Calculated properties

## AlB2-type ZrB2 (P6/mmm, #191)
PET-OMat-S (machine-learned potential) results
mean atomic volume: 10 A^3/atom
measured: volume = 10.18 Å³/atom (diffraction)

## tetragonal BaTiO3 (P4mm), -0.5% uniaxial strain along [100]
GLLB-SC results
remark: doubtful
m_h* (harmonic average over directions): 1.344 mₑ